When the cesium zinc hafnium sulfide Cs2ZnHfS4 (Fddd) is calculated with HSE06, the theoretical band gap is 4.24 eV.
We ran HSE06 on kasolite (PbUSiO6·H2O) and found that its theoretical band gap is 3.58 eV.
We ran r²SCAN on Sc6RuIn5 (Cmmm) and found that its theoretical band gap is 0.00 eV.
We ran r²SCAN on Mg3InGa2 intermetallic (P4/mmm) and found that its theoretical band gap is 0.00 eV.
We ran HSE06 on La6Sb3AsP2 (C2/m) and found that its theoretical band gap is 0.00 eV.
When PbCuOsO5 (C2/c) is calculated with HSE06, the theoretical band gap is 0.00 eV.
When Nb4AgGaC2 (P-6m2) is calculated with r²SCAN, the theoretical band gap is 0.00 eV.
When Ag2Pd14Te9 (I4/m) is calculated with r²SCAN, the theoretical band gap is 0.00 eV.
We ran HSE06 on the barium gold telluride Ba4AuTe3 (Pmmm) and found that its theoretical band gap is 0.00 eV.
We ran HSE06 on TlAgPb2Cl6 (R3) and found that its theoretical band gap is 4.07 eV.
When Ca2Pd4Ga3Sn (P-4m2) is calculated with r²SCAN, the theoretical band gap is 0.00 eV.
We ran r²SCAN on La2Ir4GeP3 (P-4m2) and found that its theoretical band gap is 0.00 eV.
When the cerium ytterbium sulfide CeYbS3 (Cmcm) is calculated with HSE06, the theoretical band gap is 1.35 eV. Experimentally, CeYbS3 (Pnma) has a band gap of 1.3 eV (diffuse reflectance).
When GeP (P-3m1) is calculated with HSE06, the theoretical band gap is 0.36 eV. In experiments on GeP (C2/m), the band gap is 0.9 eV.
We ran HSE06 on vacancy-ordered double perovskite Cs2PdBr6 (Fm-3m) and found that its theoretical band gap is 1.50 eV. In experiments on it, the band gap is 1.6 eV (vacancy-ordered perovskite, direct).
When the rubidium potassium uranium oxide Rb2KU2O7 (Cmcm) is calculated with HSE06, the theoretical band gap is 2.82 eV.